Simulation summary

## TaWS4 (space group P-3m1), +1.2% biaxial strain in the (0001) plane
PBE+D3(BJ) results
volume: 18.5 Å³ per atom

## Hg4SSe3 (space group Cm)
Stillinger-Weber (force field) results
bulk modulus: 55 GPa

## FePt (space group P-6m2)
rVV10 results
computed band gap: 0.00 eV
expt.: FePt (P4/mmm): band gap 0 eV (metallic, no gap)

## paraguanajuatite (Bi2Se3), ε_biax = +2% in the (0001) plane
revPBE+D3(BJ) results
remark: doubtful: the gap is so narrow that the bands may be crossed or inverted
computed band gap: 0.11 eV
expt.: unstrained Bi2Se3 (tetradymite, R-3m): band gap 0.27 eV (298 K)

## WMoN2 (space group P-3m1), ε_biax = -0.5% in the (0001) plane
DFT-PBE results
volume: 10.1 Å³ per atom

## CsSnI2Br perovskite (space group P4/mmm)
RPBE results
computed band gap: 0.36 eV
expt.: CsSnI2Br (phase not stated): optical gap 1.37 eV (Tauc plot)

## hexagonal close-packed Pb
DFT-PBE results
volume: 32.7 Å³ per atom
expt.: volume 29.31 Å³/atom (diffraction)

## PdZnPb2O6 (space group R3)
DFT (r2SCAN) results
electron effective mass: 1.71 electron masses